EAM (force field) predicts that Co5Ni (P2/m) has a volume of 11.1 Å3/atom.

r²SCAN predicts that KHg2AlS4 (I222) has a min. optical phonon freq. at Γ (imag. as negative) of 36.83 1/cm, an average ε_∞ of 4.894 and a long-wavelength index of refraction (isotropic average) of 2.212.

PET-MAD-S 1.6 (machine-learned potential) gives zinc-blende ZnS (F-43m) ([110] axis strained uniaxially by +2%) a volume of 19.7 Å3/atom. As measured, unstrained ZnS (F-43m) has a volume of 20.51 Å³/atom (diffraction).

mTASK gives Ca2CuO3 (Immm) a D(E) averaged from about 0.2 eV below to about 0.2 eV above E_F of 0.106 states/eV per atom.

GGA-PBEsol predicts that CaBi2TiO6 (R3) (at 6 GPa) has a volume of 13.0 Å3/atom.

HSE06 gives AuPd4 (C2/m) a volume of 15.5 Å3/atom.

r²SCAN+D3(BJ) predicts that PtHfS3Te (P3m1) (remark: without LO-TO splitting) has an ω_max(Γ) of 320 1/cm.

GGA-PBEsol gives ZnMg2C3N6 (C2/m) (remark: doubtful: it relaxed to a cell whose proportions differ from the given one's by over 8%) a directionally averaged hole effective mass (harmonic mean) of 0.975 m0, a G_VRH of 27.06 GPa, a modulus of elasticity (Hill average) of 75.01 GPa, a highest Γ-point phonon frequency of the simulation cell of 2124 1/cm, an enthalpy of mixing ΔH_mix from the R-3m end members MgCN2 and ZnCN2 of 1.016 meV/atom and a Poisson's ratio (Voigt–Reuss–Hill average) of 0.386.

GGA-PBEsol predicts that HfMnF6 (R-3) has a G_VRH of 19.48 GPa, a modulus of elasticity (Hill average) of 41.45 GPa, a second-order elastic constant C11 of 39.38 GPa, a second-order elastic constant C12 of -10.31 GPa, a second-order elastic constant C13 of 12.73 GPa and a second-order elastic constant C33 of 46.29 GPa.

r²SCAN+rVV10 gives Pb3SnSe3S (Cm) an enthalpy of formation of -0.62 eV/atom.

HSE06 predicts that Cu2GeTe3 (Imm2) (+2% equibiaxial strain in (010)) has a D(E) averaged from about 0.2 eV below to about 0.2 eV above E_F of 0.082 states/eV per atom, a strain energy E_s of 6.905 meV/atom and an average in-plane stress (tensile positive) of 1.974 GPa.

PET-OMat-S (machine-learned potential) gives PbMnSr2Te4 (P2/m) (lattice fixed to that of Sr2CaPbTe4) a min. optical phonon freq. at Γ (imag. as negative) of -40.91 1/cm.

PET-MAD-S 1.6 (machine-learned potential) gives AlYCO (P6_3mc) a bulk modulus K of 156 GPa.

PET-OMat-S (machine-learned potential) predicts that Al2Ga3AsSb4 (Imm2) ([010] axis strained uniaxially by -1.5%) (remark: without LO-TO splitting) has an ω_max(Γ) of 336 1/cm.

rigid-ion Morse (force field) predicts that ZnMgO2 (R3m) ((10-10) biaxial strain, ε_∥ = +3.6%, ε_⊥ = 0) has a strain energy E_s of 26.74 meV/atom and an average in-plane stress (tensile positive) of 9.226 GPa.

HSE03 predicts that Nb3TaAsP3 (Cm) has a calculated band-gap energy of 0.00 eV.